{"compound": "YAl6BN8", "space_group": "P3m1", "method": "HSE06+BSE", "binding energy of the lowest zero-momentum exciton [eV]": 0.444, "lowest dipole-allowed exciton energy [eV]": 3.357, "refractive index at 589 nm including excitonic effects": 2.442}
{"compound": "tetragonal FeLa2P3Rh4", "space_group": "P-4m2, no. 115", "method": "PBEsol+DMFT", "theoretical energy band gap [eV]": 0.00}
{"compound": "monoclinic Pb3S2Te", "space_group": "C2/c, no. 15", "method": "AM05", "hole conductivity effective mass (directional harmonic mean) [mₑ]": 0.134}
{"compound": "tetragonal Co2Si2Zr", "space_group": "I4/mmm, no. 139", "system": "uniaxial [100] strain of -3%", "method": "PBEsol", "theoretical energy band gap [eV]": 0.00}
{"compound": "cubic AlPtRhRu", "space_group": "F-43m, no. 216", "system": "using the RuPtNiAl cell parameters", "method": "WC", "remark": "doubtful: the average over energy may be far from the value at the Fermi level itself, and can even change the other way", "density of states within about 0.2 eV of the Fermi energy [states/eV per atom]": 1.343}
{"compound": "ScP", "space_group": "P-6m2", "system": "+3% uniaxial strain along [11-20]", "method": "HSE06", "density of states within about 0.2 eV of the Fermi energy [states/eV per atom]": 0.066}
{"compound": "Ag2CuAl5", "space_group": "Cmmm", "system": "-2.25% biaxial strain in the (010) plane, other dimensions held", "method": "EAM (force field)", "E_strained − E_unstrained [meV/atom]": 12.70, "average in-plane stress (σ_xx + σ_yy)/2 (tensile > 0) [GPa]": -5.833}
{"compound": "orthorhombic MgO3V", "space_group": "Cmcm, no. 63", "system": "+0.8% biaxial strain parallel to (100)", "method": "HSE06", "hole conductivity effective mass (directional harmonic mean) [mₑ]": 5.224, "highest spin moment of any atom [μB]": 1.026, "E_strained − E_unstrained [meV/atom]": 1.429, "average in-plane stress (σ_xx + σ_yy)/2 (tensile > 0) [GPa]": 2.232}
{"compound": "V2Pt2S6TeSe", "space_group": "P1", "system": "spins ferromagnetic", "method": "rVV10", "density of states within about 0.4 eV of the Fermi energy [states/eV per atom]": 0.436, "spin polarization around the Fermi energy [%]": 56.20, "highest spin moment of any atom [μB]": 1.079}
{"compound": "trigonal Cd3S3TeZn", "space_group": "P3m1, no. 156", "system": "uniaxial [11-20] strain of +2%", "method": "Stillinger-Weber (force field)", "mean atomic volume [Å3/atom]": 25.6}
{"compound": "monoclinic Al2BIn2P5", "space_group": "Cm, no. 8", "system": "-1.2% biaxial strain parallel to (010)", "method": "PBEsol", "E_strained − E_unstrained [meV/atom]": 3.382, "average in-plane stress (σ_xx + σ_yy)/2 (tensile > 0) [GPa]": -2.206}
{"compound": "monoclinic AsGeRu2Sr", "space_group": "Cm, no. 8", "method": "PET-OMAD-S (machine-learned potential)", "bulk modulus K [GPa]": 91}
{"compound": "monoclinic BiLaRb2S4", "space_group": "P2/m, no. 10", "method": "r2SCAN", "mean atomic volume [Å3/atom]": 29.8}
{"compound": "tetragonal Cd2HgMgS4", "space_group": "I-42m, no. 121", "method": "r2SCAN", "strong optical absorption onset E_onset at 10 μm⁻¹ [eV]": 2.982, "spectral reflectance at 589 nm [%]": 19.86, "real part of the complex refractive index at 589 nm": 2.581, "k at 589 nm": 0.241, "real part of the complex refractive index at 193 nm": 2.419, "k at 193 nm": 1.382}
{"compound": "tetragonal O6Sr2TiZr", "space_group": "P4/mmm, no. 123", "method": "PBEsol", "mean atomic volume [Å3/atom]": 13.0}
{"compound": "tetragonal Co3FeSc4", "space_group": "P4/mmm, no. 123", "method": "rMS-RPBEl", "mean atomic volume [Å3/atom]": 15.5}
{"compound": "hexagonal AlC2Nb2Ti", "space_group": "P6_3/mmc, no. 194", "method": "MACE-MPA-0 (machine-learned potential)", "lowest zone-centre optic mode frequency (negative when imaginary) [cm^-1]": 68.56}
{"compound": "Pu4LuCo3", "space_group": "I4/mcm", "method": "r2SCAN", "remark": "doubtful", "mean atomic volume [Å3/atom]": 20.7}
{"compound": "α-germanium monotelluride", "space_group": "R3m, no. 160", "method": "PBEsol", "hole conductivity effective mass (directional harmonic mean) [mₑ]": 0.127, "expt.": "hole mass 0.3 m_e (2e+20 carriers per cm³, density-of-states)"}
{"compound": "tetragonal CoIrRu4Si2", "space_group": "P-4m2, no. 115", "method": "PET-OMat-S (machine-learned potential)", "heat of formation [eV/atom]": -0.03}
{"compound": "cubic silicon", "space_group": "Ia-3, no. 206", "system": "uniaxial [001] strain of +2.4%", "method": "LDA", "mean atomic volume [Å3/atom]": 17.9, "expt.": "unstrained Si (Ia-3): volume 18.26 Å³/atom (diffraction)"}
{"compound": "orthorhombic CoC4N2H4Br2", "space_group": "Cmmm, no. 65", "method": "LDA", "remark": "doubtful", "heat of formation [eV/atom]": -0.26}
{"compound": "NaLi2AgI4", "space_group": "Ama2", "method": "HSE06", "D_calc [g/cm3]": 3.719, "mean nearest-neighbour (NN) spacing [angstrom]": 2.822, "cell parameter a [angstrom]": 9.462, "cell length b [angstrom]": 9.422, "lattice parameter c [angstrom]": 13.07}
{"compound": "trigonal LaMgNi2Sn2", "space_group": "P-3m1, no. 164", "method": "r2SCAN", "heat of formation [eV/atom]": -0.52}
{"compound": "monoclinic C10H6O6", "space_group": "C2/c, no. 15", "system": "at p = 1 GPa", "method": "PET-OMAD-S+D3(BJ) (machine-learned potential)", "lowest zone-centre optic mode frequency (negative when imaginary) [cm^-1]": 62.39}
{"compound": "hexagonal Fe2Ga2S5", "space_group": "P6_3/mmc, no. 194", "method": "rev-vdW-DF2", "heat of formation [eV/atom]": -0.61}
{"compound": "rhombohedral BaBi2Li4", "space_group": "R-3m, no. 166", "method": "r²SCAN+rVV10", "hole conductivity effective mass (directional harmonic mean) [mₑ]": 0.244}
{"compound": "chalcopyrite AgGaS2", "space_group": "I-42d", "method": "r2SCAN", "heat of formation [eV/atom]": -0.64, "expt.": "formation enthalpy -302.8 kJ/mol, or -0.7846 eV/atom (298 K, EMF)"}
{"compound": "hexagonal zinc sulphide", "space_group": "P6_3mc, no. 186", "system": "under uniaxial strain of +2.4% in the [11-20] direction, other dimensions fixed", "method": "Stillinger-Weber (force field)", "E_strained − E_unstrained [meV/atom]": 3.593, "uniaxial stress (tension positive) [GPa]": 2.457}
{"compound": "orthorhombic Ge2O8SiSn", "space_group": "Pmmm, no. 47", "system": "uniaxial [001] strain of -1%", "method": "r2SCAN", "cell parameter a [angstrom]": 2.925, "cell length b [angstrom]": 6.243, "lattice parameter c [angstrom]": 6.297, "D_calc [g/cm3]": 6.065, "mean nearest-neighbour (NN) spacing [angstrom]": 1.856, "smallest first-neighbour distance of oxygen [angstrom]": 1.747}
{"compound": "cubic CoMnRhSi", "space_group": "F-43m, no. 216", "method": "WC", "theoretical energy band gap [eV]": 0.00}
{"compound": "orthorhombic FeGe4NiY2", "space_group": "Amm2, no. 38", "method": "PBEsol", "bulk modulus K [GPa]": 113}